First-principles data

tin disulfide in Fd3̄m; r²SCAN+D3(BJ); ε_s 12; vs measured: SnS2 (P-3m1): static permittivity 17.8 (in the basal plane)
LaAgOSe in P4/nmm; DFT-LDA; calculated lowest direct bandgap 1.199 eV
ordered Ta₀.₂₅Nb₀.₇₅B in Cm; GGA-PBEsol (remark: without LO-TO splitting); top zone-centre optical mode 637 cm⁻¹
ordered MoS₀.₅Se₁.₂₅Te₀.₂₅ in P3m1; DFT-LDA (remark: doubtful: it includes the strain energy of another functional's geometry); enthalpy of formation -0.5 eV per atom
Cs2GeP2 in Ibam; GGA-PBEsol; enthalpy of formation -0.4 eV per atom
SnGe₅ in P6₃mc; r2SCAN meta-GGA (remark: metallic, and in good metals electrons carry most of the heat; the lattice part leaves out scattering by electrons, so may be too high); frequency of the lowest Γ-point optical mode (negative values denote imaginary frequencies) 34.87 cm⁻¹; lattice thermal conductivity (κ_xx + κ_yy + κ_zz)/3 at room temperature 25.97 W/m·K; κ_L (⊥ c, 300 K) 30.68 W/m·K; κ_L,c(300 K) 16.53 W/m·K; isotropic average of the lattice thermal conductivity tensor at room temperature in the absence of isotopic disorder 28.80 W/m·K
NaAuBaTeSe in P2, -0.8% uniaxial strain along [010]; r2SCAN meta-GGA; elastic strain energy 0.138 meV atom⁻¹; uniaxial tensile stress (negative in compression) -0.166 GPa
TiMoSi₂ in Pmm2; DFT-LDA (remark: doubtful: it includes the strain energy of another functional's geometry); enthalpy of formation -0.5 eV per atom
PbSnS₂ in R3̄m, (0001) plane strained biaxially by +1%; GGA-PBEsol (remark: without LO-TO splitting); top zone-centre optical mode 225 cm⁻¹
Mg₂GaSbN₄ in Pmn2₁; r2SCAN meta-GGA; atomic volume 13 Å³/atom
WMo₂AlN₄ in P3m1; r²SCAN+SOC; calculated bandgap energy 0.0 eV
Mg₂SiSe₄ in Fd3̄m; SevenNet-0 (machine-learned potential); frequency of the lowest Γ-point optical mode (negative values denote imaginary frequencies) 67.53 cm⁻¹